At the GGA-PBE level, VWHfC$_3$ (space group P3m1) shows a cell volume per atom of 11 Å3/atom.

At the GGA-PBE level, Al$_4$P$_2$AsSb (space group Cm) (-1.5% uniaxial deformation along [010]) shows a hole effective mass (harmonic mean over directions) of 0.256 m_0, a strain energy E$_s$ of 1.807 meV per atom and a σ$_{uniaxial}$ (tensile > 0) of -1.616 GPa.

At the PET-OMat-S (machine-learned potential) level, MoVNbO$_8$ (space group Cm) (+1% uniaxial deformation along [001]) shows a cell volume per atom of 14 Å3/atom.

At the r2SCAN+rVV10 level, calcite-type scandium borate (at the lattice parameters of InBO$_3$) shows a computed minimum direct energy gap of 4.612 eV.

According to GGA-PBEsol, Co$_2$YSi$_2$ (space group I4/mmm) (at the lattice parameters of YCo$_2$Ge$_2$) has an electronic DOS in a window of about ±0.2 eV centered on the Fermi energy of 0.583 states/eV per atom.

In the lab, GaP (F-43m) shows a Knoop hardness of 9.45 GPa (25 g load, varies by ±1550 MPa with indenter orientation), a longitudinal speed of sound of 6.32 km/s (298 K), a transverse speed of sound of 3.75 km/s and a Debye temperature of 460 K (zincblende, 0 K). At the MACE-MPA-0+D3(BJ) (machine-learned potential) level, zinc-blende gallium phosphide (space group F$\bar{4}$3m) shows a Vickers hardness (empirical model) of 5.956 GPa, a polycrystalline longitudinal elastic wave velocity v$_l$ of 5.724 km s⁻¹, an aggregate shear-wave velocity V$_S$ of 3.088 km s⁻¹ and a Debye temperature derived from elastic moduli of 376.7 K.

As measured, SnCuMg (F-43m) has a volume of 20.09 Å³/atom (diffraction). At the PBE+D3(BJ) level, half-Heusler SnCuMg shows a cell volume per atom of 20 Å3/atom.

At the PET-MAD-S 1.6 (machine-learned potential) level, ScGa$_5$N$_6$ (space group Cm) shows a cell volume per atom of 12 Å3/atom.